Q: What does Stillinger-Weber (force field) give for wurtzite mercury sulfide (P63mc)?
A: The lowest zone-centre optic mode frequency (negative when imaginary) is 54.83 cm-1.

Task: estimate the GGA-PBEsol result for CsBa (C2/m).
Answer: cell parameter a 9.433 Å, b lattice parameter 28.37 Å, lattice parameter c 4.581 Å, calculated density 2.929 g/cc, ⟨dNN⟩ 4.480 Å and angle β between the conventional lattice vectors a and c 90.02 °

Q: What does GGA-PBEsol give for GaAl3N4 (P3m1) (-1.5% biaxial strain in the (0001) plane)?
A: The static dielectric constant ε0 is 8.8.

Task: estimate the r²SCAN+rVV10 result for Zr4MgGeC2 (P-6m2) (remark: doubtful: it includes the strain energy of another functional's geometry).
Answer: E_form -0.75 eV/atom

Task: estimate the PBE0 result for hafnium titanate (P-4m2).
Answer: calculated minimum direct energy gap 4.668 eV

Task: estimate the PET-MAD-S 1.6 (machine-learned potential) result for Ba5Cl2Br8 (P4/n) (remark: without LO-TO splitting).
Answer: top zone-centre optical mode 181 cm-1

Task: estimate the LDA result for TaWHf2O8 (Cmmm) (-3% biaxial strain in the (001) plane).
Answer: maximum first-shell bond length around tantalum 2.021 Å and out-of-plane strain normal to (001) 3.356 %

Task: estimate the GGA-PBEsol result for Zn2La (P6/mmm) (+2.25% shear strain between [1-100] and [0001]).
Answer: N(E) within ~0.2 eV of EF 0.823 states/eV per atom, mean carrier speed at the Fermi energy 4.032 10⁵ m/s, strain-induced change in total energy 0.708 meV atom⁻¹ and shear stress σs 0.508 GPa

Q: What does PET-OMAD-S+D3(BJ) (machine-learned potential) give for B3Al4NAs6 (R3m)?
A: The E_form is -0.09 eV/atom.

Task: estimate the GGA-PBE result for GeSi2N4 (Pm) (+2.4% biaxial strain in the (100) plane, other dimensions held) (remark: doubtful).
Answer: strain-induced change in total energy 19.49 meV atom⁻¹

Task: estimate the GGA-PBE result for Al3GaO6 (R3) (+2.4% biaxial strain in the (0001) plane, other dimensions held).
Answer: electron effective mass 0.34 m0

Q: What does LAK give for Ru2SrPbO6 (Fm-3m)?
A: The calculated energy band gap is 0.00 eV.

Task: estimate the GGA-PBEsol result for Pb5Sb (R32).
Answer: V/N 29.4 Å³/atom

Task: estimate the GGA-PBE result for PbTaSe2 (P-6m2) (-2% uniaxial strain along [11-20]).
Answer: N(E) within ~0.2 eV of EF 0.397 states/eV per atom, mean carrier speed at the Fermi energy 5.082 10⁵ m/s and uniaxial stress (tension positive) -2.417 GPa

Q: What does r²SCAN+rVV10 give for ZnCdO2 (P3m1)?
A: The calculated energy band gap is 0.35 eV.

Task: estimate the r²SCAN+rVV10 result for PtGeSb2Te5 (P3m1).
Answer: N(E) within ~0.2 eV of EF 0.635 states/eV per atom

Q: What does SevenNet-0 (machine-learned potential) give for NiPtCo2Fe2 (P4mm) (+1.2% biaxial strain in the (001) plane)?
A: The strain-induced change in total energy is 0.692 meV atom⁻¹ and the avg. in-plane stress (+ = tension) is 0.618 GPa.

Q: What does GGA-PBEsol give for Al4P2AsSb (Cm) (remark: doubtful)?
A: The direction-averaged optical dielectric constant is 9.652 and the n∞ (orientational average) is 3.107.

Task: estimate the PET-OMat-S (machine-learned potential) result for SnGeO4 (Cmmm) (+2.4% uniaxial strain along [010]) (remark: without LO-TO splitting).
Answer: top zone-centre optical mode 713 cm-1

Task: estimate the GGA-PBE result for rock salt lead telluride (remark: without LO-TO splitting).
Answer: top zone-centre optical mode 36 cm-1
Measurements on it find a highest zone-centre phonon of 31.46 cm⁻¹ (rocksalt, 296 K, inelastic neutron scattering).

Task: estimate the SCAN result for Zr2VRu3Si3 (Amm2) (remark: doubtful: it includes the strain energy of another functional's geometry).
Answer: E_form -0.84 eV/atom

Q: What does GGA-PBE give for InSc2N3 (P-3m1) (at 4.5 GPa)?
A: The lowest zone-centre optic mode frequency (negative when imaginary) is 120.3 cm-1, the direction-averaged optical dielectric constant is 9.435, the n∞ (orientational average) is 3.072 and the extraordinary minus ordinary refractive index is -0.057.

Task: estimate the GGA-PBEsol result for SnPb6S7 (R-3) (-3% uniaxial strain along [11-20], other dimensions held).
Answer: ⟨dNN⟩ 2.871 Å, distance from sulfur to the closest atom in its first coordination shell 2.834 Å and maximum first-shell bond length around sulfur 2.968 Å

Task: estimate the r²SCAN result for barium hydride (Fm-3m).
Answer: lowest zone-centre optic mode frequency (negative when imaginary) 536.8 cm-1